DFT results

Formula	Space group	experimental value	Method	Result
CuNi3Zn4	I4/mmm	-	PBEsol	ρ 8.887 g/cc; average nearest-neighbor distance 2.513 angstrom; lattice parameter a 5.269 angstrom; unit-cell edge length c 6.745 angstrom; average nearest-neighbor distance around Cu (CN = 12) 2.553 angstrom; average nearest-neighbor distance around Ni (CN = 12) 2.553 angstrom
HfGe2Si3N8	Cm	-	PBE	ρ 6.150 g/cc; average nearest-neighbor distance 1.886 angstrom; lattice parameter a 10.05 angstrom; lattice parameter b 5.833 angstrom; unit-cell edge length c 5.850 angstrom; angle β between the conventional lattice vectors a and c 125.0 deg
Mn3ZnS4	Pm-3m	-	LDA	ρ 5.154 g/cc; average nearest-neighbor distance 2.435 angstrom; lattice parameter a 4.870 angstrom; average nearest-neighbor distance around Mn (CN = 6) 2.435 angstrom; average nearest-neighbor distance around Zn (CN = 6) 2.435 angstrom
In3Al5As8	Amm2	-	LDA	ρ 4.658 g/cc; average nearest-neighbor distance 2.470 angstrom; lattice parameter a 4.086 angstrom; lattice parameter b 16.33 angstrom; unit-cell edge length c 11.53 angstrom; average nearest-neighbor distance around Al (CN = 4) 2.452 angstrom
Sn3Pb5S2Se2Te4	P1	-	PBEsol	ρ 7.533 g/cc; average nearest-neighbor distance 2.980 angstrom; lattice parameter a 7.548 angstrom; lattice parameter b 8.717 angstrom; unit-cell edge length c 8.719 angstrom; average nearest-neighbor distance around Pb (CN = 6) 3.096 angstrom
body-centered tetragonal indium	-	density 7.29 g/cm³ (face-centred tetragonal, 293 K, X-ray diffraction)	PBEsol	ρ 7.450 g/cc; average nearest-neighbor distance 3.281 angstrom
Zn4SO3	Pm-3m	-	PBEsol	ρ 6.281 g/cc; average nearest-neighbor distance 2.243 angstrom; lattice parameter a 4.486 angstrom; average nearest-neighbor distance around O (CN = 6) 2.243 angstrom; average nearest-neighbor distance around S (CN = 6) 2.243 angstrom
SiGe3C2O2S2	P1	-	PBE	ρ 3.436 g/cc; average nearest-neighbor distance 1.882 angstrom; lattice parameter a 5.675 angstrom; lattice parameter b 5.800 angstrom; unit-cell edge length c 5.835 angstrom; average nearest-neighbor distance around Ge (CN = 2) 1.848 angstrom
Mn9AgIr2N3	P-3m1	-	PBE	ρ 9.343 g/cc; average nearest-neighbor distance 2.123 angstrom; lattice parameter a 5.559 angstrom; unit-cell edge length c 6.832 angstrom; average nearest-neighbor distance around Ir (CN = 12) 2.771 angstrom; average nearest-neighbor distance around Ag (CN = 12) 2.808 angstrom
MgCdZr2Ni4In2	Amm2	-	PBEsol	ρ 7.871 g/cc; average nearest-neighbor distance 2.576 angstrom; lattice parameter a 3.443 angstrom; lattice parameter b 9.624 angstrom; unit-cell edge length c 9.977 angstrom; average nearest-neighbor distance around Mg (CN = 6) 2.699 angstrom
Ga2Al2AsP3	Pm	-	PBEsol	ρ 3.591 g/cc; average nearest-neighbor distance 2.369 angstrom; lattice parameter a 6.390 angstrom; lattice parameter b 3.889 angstrom; unit-cell edge length c 6.722 angstrom; angle β between the conventional lattice vectors a and c 90.04 deg
SnPb2CGe2	C2	-	PBEsol	ρ 7.429 g/cc; average nearest-neighbor distance 2.498 angstrom; average nearest-neighbor distance around Sn (CN = 4) 2.460 angstrom; average nearest-neighbor distance around Pb (CN = 4) 2.622 angstrom
Hf3SnSe2S6	C2/m	-	r²SCAN+D3(BJ)	ρ 5.908 g/cc; average nearest-neighbor distance 2.565 angstrom; lattice parameter a 12.69 angstrom; lattice parameter b 7.393 angstrom; unit-cell edge length c 6.021 angstrom; angle β between the conventional lattice vectors a and c 90.60 deg
BiSbMnFeO6	R3	-	PBEsol	ρ 7.591 g/cc; average nearest-neighbor distance 1.992 angstrom; lattice parameter a 5.472 angstrom; unit-cell edge length c 13.61 angstrom; average nearest-neighbor distance around Bi (CN = 6) 2.411 angstrom; average nearest-neighbor distance around Sb (CN = 6) 2.319 angstrom
KPbBr3	Amm2	-	PBEsol	ρ 4.313 g/cc; average nearest-neighbor distance 3.053 angstrom; lattice parameter a 5.842 angstrom; lattice parameter b 11.32 angstrom; unit-cell edge length c 11.32 angstrom; average nearest-neighbor distance around K (CN = 8) 3.697 angstrom
TaWO3	Cm	-	PBEsol	ρ 12.39 g/cc; average nearest-neighbor distance 2.062 angstrom; lattice parameter a 11.81 angstrom; lattice parameter b 2.779 angstrom; unit-cell edge length c 7.433 angstrom; angle β between the conventional lattice vectors a and c 114.9 deg
SrCaC2O6	R-3	-	PBEsol	ρ 3.122 g/cc; average nearest-neighbor distance 1.522 angstrom; lattice parameter a 5.110 angstrom; unit-cell edge length c 17.48 angstrom; average nearest-neighbor distance around Ca (CN = 6) 2.332 angstrom; average nearest-neighbor distance around Sr (CN = 6) 2.528 angstrom
Ga3Te2S	C2/m	-	r²SCAN+D3(BJ)	ρ 4.875 g/cc; average nearest-neighbor distance 2.464 angstrom; lattice parameter a 17.67 angstrom; lattice parameter b 3.927 angstrom; unit-cell edge length c 10.16 angstrom; angle β between the conventional lattice vectors a and c 106.4 deg
InGa2Al2As4P	Cm	-	PBE	ρ 4.406 g/cc; average nearest-neighbor distance 2.464 angstrom; lattice parameter a 13.52 angstrom; lattice parameter b 4.082 angstrom; unit-cell edge length c 10.01 angstrom; angle β between the conventional lattice vectors a and c 119.3 deg
Ge2N2O	Cmc21	a = 9.312, b = 5.755, c = 5.105 Å (time-of-flight neutron diffraction, on the paper's own axes)	PBEsol	ρ 4.536 g/cc; average nearest-neighbor distance 1.791 angstrom; lattice parameter a 9.343 angstrom; lattice parameter b 5.784 angstrom; unit-cell edge length c 5.128 angstrom; average nearest-neighbor distance around Ge (CN = 4) 1.817 angstrom
Mg5ZnGaAl3O12	Cm	-	PBE	ρ 3.643 g/cc; average nearest-neighbor distance 1.942 angstrom; lattice parameter a 27.51 angstrom; lattice parameter b 3.190 angstrom; unit-cell edge length c 5.513 angstrom; angle β between the conventional lattice vectors a and c 93.91 deg
Al4Sb3As	P-43m	-	PBEsol	ρ 4.117 g/cc; average nearest-neighbor distance 2.567 angstrom; lattice parameter a 6.046 angstrom; average nearest-neighbor distance around Sb (CN = 4) 2.655 angstrom; average nearest-neighbor distance around As (CN = 4) 2.514 angstrom
MnFePdNiPt4	Amm2	-	PBE	ρ 15.19 g/cc; average nearest-neighbor distance 2.669 angstrom; lattice parameter a 3.874 angstrom; lattice parameter b 7.641 angstrom; unit-cell edge length c 7.801 angstrom; average nearest-neighbor distance around Ni (CN = 12) 2.708 angstrom
Ta2NbVO10	Pm	-	PBEsol	ρ 4.781 g/cc; average nearest-neighbor distance 1.817 angstrom; lattice parameter a 5.576 angstrom; lattice parameter b 3.498 angstrom; unit-cell edge length c 11.86 angstrom; angle β between the conventional lattice vectors a and c 91.26 deg
Al3InO6	Cm	-	PBE	ρ 4.450 g/cc; average nearest-neighbor distance 1.834 angstrom; lattice parameter a 12.40 angstrom; lattice parameter b 3.070 angstrom; unit-cell edge length c 5.865 angstrom; angle β between the conventional lattice vectors a and c 102.8 deg
Cu5NiO8	R-3m	-	PBE	ρ 5.834 g/cc; average nearest-neighbor distance 1.939 angstrom; lattice parameter a 5.858 angstrom; unit-cell edge length c 14.49 angstrom; average nearest-neighbor distance around Ni (CN = 4) 1.921 angstrom; average nearest-neighbor distance around Cu (CN = 4) 1.985 angstrom
InAl3As4	I-42m	-	PBEsol	ρ 4.282 g/cc; average nearest-neighbor distance 2.476 angstrom; lattice parameter a 5.773 angstrom; unit-cell edge length c 11.53 angstrom; average nearest-neighbor distance around As (CN = 4) 2.500 angstrom
NaTaO3	R-3	NaTaO3 (perovskite type, Pnma): density 7.119 g/cm³ (X-ray cell volume)	r2SCAN	ρ 6.525 g/cc; average nearest-neighbor distance 2.002 angstrom; lattice parameter a 5.335 angstrom; unit-cell edge length c 15.61 angstrom; average nearest-neighbor distance around Na (CN = 6) 2.410 angstrom
Ag3Pt	Pm-3m	-	PBEsol	ρ 13.37 g/cc; average nearest-neighbor distance 2.835 angstrom; lattice parameter a 4.009 angstrom; average nearest-neighbor distance around Pt (CN = 12) 2.835 angstrom; average nearest-neighbor distance around Ag (CN = 12) 2.835 angstrom
Be4TeSe3	P-43m	-	PBEsol	ρ 4.587 g/cc; average nearest-neighbor distance 2.261 angstrom; lattice parameter a 5.254 angstrom; average nearest-neighbor distance around Te (CN = 4) 2.368 angstrom; average nearest-neighbor distance around Se (CN = 4) 2.246 angstrom
SiC3	P-4m2	-	PBEsol	ρ 3.349 g/cc; average nearest-neighbor distance 1.686 angstrom; average nearest-neighbor distance around C (CN = 4) 1.702 angstrom; average nearest-neighbor distance around Si (CN = 4) 1.829 angstrom
Cd4Se2TeS	Pm	-	PBE	ρ 5.254 g/cc; average nearest-neighbor distance 2.653 angstrom; average nearest-neighbor distance around Te (CN = 4) 2.808 angstrom; average nearest-neighbor distance around S (CN = 4) 2.612 angstrom